Calculated properties

alpha-AgGaO2 in R-3m, #166 by r2SCAN+rVV10 => V/N 11.8 A^3/atom [measured: AgGaO2 (Pna21): volume = 13.59 Å³/atom (293 K, diffraction)]
Ba3Rh4Sn4 in I-43m, #217 by DFT-PBE => enthalpy of formation -0.60 eV per atom
Tl2Pt3S4 in C2/m, #12 by r2SCAN+rVV10 => enthalpy of formation -0.42 eV per atom
Rb3NpO5 in P4/mmm by DFT-r2SCAN => enthalpy of formation -2.34 eV per atom
Li3InCl6 in Fmmm, #69 by DFT-r2SCAN => enthalpy of formation -1.79 eV per atom
ZrTiO4 in C2/m by DFT-HSE06 => total magnetic moment per atom 0.00 μ_B/atom
Ba2FeP2F in P-4m2 by DFT-r2SCAN => enthalpy of formation -1.54 eV per atom
CeFe3Si2 in P6/mmm, #191, treated as non-magnetic by DFT-r2SCAN => enthalpy of formation -0.16 eV per atom
Au2IBr in Cmme, #67 by DD-r2SCANH with spin-orbit coupling => minimum direct energy gap less the fundamental gap with the dielectric-dependent hybrid DD-r²SCANH 0.08 eV
B11 TiAg by DFT-r2SCAN => volumetric mass density 7.55 g/cm3, formation energy with respect to competing phases -18 meV per atom, crystal binding energy relative to isolated atoms 3.83 eV per atom, density of states at the Fermi level 0.33 per eV per atom
Sr3(CN2)NCl in P3m1 by DFT-HSE06 => computed bandgap energy 2.06 eV
Cs2Ag2TiTe4 in C222, #21 by DFT-HSE06 => computed bandgap energy 1.57 eV